First-principles data

r2SCAN run on Ca2Al7 (C2/m) finished: mean atomic volume = 20.2 A^3/atom
r2SCAN run on Ba2Sr(PO4)2 (R-3m, no. 166) finished: mean atomic volume = 14.2 A^3/atom
r2SCAN run on MoFeP (Pnma, no. 62) finished: mean atomic volume = 11.9 A^3/atom
r2SCAN run on MnCu4Sn (F-43m) finished: mean atomic volume = 13.8 A^3/atom
r2SCAN run on Cr4GeSe8 (F-43m) finished: mean atomic volume = 22.2 A^3/atom
r2SCAN run on Ca2Al2SiO7 (P-421m) finished: mean atomic volume = 12.3 A^3/atom [expt.: volume 12.57 Å³/atom (diffraction)]
r2SCAN run on LiCo5S8 (F-43m, no. 216), spin-restricted finished: mean atomic volume = 14.9 A^3/atom
r2SCAN run on LiCu4Se4 (R-3m, no. 166), spin-restricted finished: mean atomic volume = 19.0 A^3/atom
r2SCAN run on Ba3CrN3 (P63/m, no. 176) finished: mean atomic volume = 23.4 A^3/atom
r2SCAN run on Fe3PbSi2 (P6/mmm, no. 191) finished: mean atomic volume = 15.1 A^3/atom
r2SCAN+rVV10 run on Pb2CdO2Cl2 (C2/m, no. 12) finished: mean atomic volume = 21.4 A^3/atom
r2SCAN+U run on La11V12O36 (P1, no. 1) finished: mean atomic volume = 12.1 A^3/atom
r2SCAN run on RbInTe (Cmcm) finished: mean atomic volume = 39.7 A^3/atom
PBEsol run on Hf5Ga3 (I4/mcm) finished: mean atomic volume = 18.9 A^3/atom [expt.: Hf5Ga3 (P63/mcm): volume 19.48 Å³/atom (diffraction)]
r2SCAN run on TiTaC2 (R-3m, no. 166) finished: mean atomic volume = 10.6 A^3/atom
HSE06 run on chalcopyrite zinc silicon diarsenide finished: mean atomic volume = 21.7 A^3/atom
HSE06+D3 run on YSe2S (Cmcm, no. 63) finished: mean atomic volume = 20.6 A^3/atom
r2SCAN run on Co5Al6 (P-3m1, no. 164) finished: mean atomic volume = 12.3 A^3/atom
r2SCAN+rVV10 run on BaSe3 (P-421m) finished: mean atomic volume = 28.2 A^3/atom [expt.: volume 28.15 Å³/atom (diffraction)]
r2SCAN0 run on CaZrO3 (R3c) finished: mean atomic volume = 13.1 A^3/atom [expt.: CaZrO3 (Pm-3m): volume 12.99 Å³/atom (diffraction)]
r2SCAN+U run on LiMoP2O7 (P21, no. 4) finished: mean atomic volume = 12.6 A^3/atom [expt.: volume 12.40 Å³/atom (diffraction)]
r2SCAN run on Ti4SiC3 (P63/mmc, no. 194) finished: mean atomic volume = 11.6 A^3/atom
r2SCANh run on ordered Sr0.2Ca0.8O (C2/m, no. 12) finished: mean atomic volume = 14.4 A^3/atom
r2SCAN+U run on Li2MnSi2O6 (Fdd2) finished: mean atomic volume = 11.5 A^3/atom
r2SCAN run on Zr7Ir3 (P63mc, no. 186) finished: mean atomic volume = 21.2 A^3/atom
HSE06 run on Tl2MnSnTe4 (I-42m, no. 121) finished: mean atomic volume = 33.4 A^3/atom [expt.: volume 31.72 Å³/atom (175 K, diffraction)]
r2SCAN run on Sc3Ag4Al4 (Immm, no. 71) finished: mean atomic volume = 18.4 A^3/atom
r2SCAN run on Pr2Co3RuGe4 (P-4m2, no. 115) finished: mean atomic volume = 17.3 A^3/atom
r2SCAN run on CeAlSi2 (P-3m1, no. 164) finished: mean atomic volume = 20.9 A^3/atom
HSE06 run on Li2FeTiO4 (Cm, no. 8) finished: mean atomic volume = 9.2 A^3/atom
r2SCAN run on RuOs (P-6m2, no. 187) finished: mean atomic volume = 13.8 A^3/atom
r2SCAN run on Ba4SbAsO (I4mm, no. 107) finished: mean atomic volume = 35.1 A^3/atom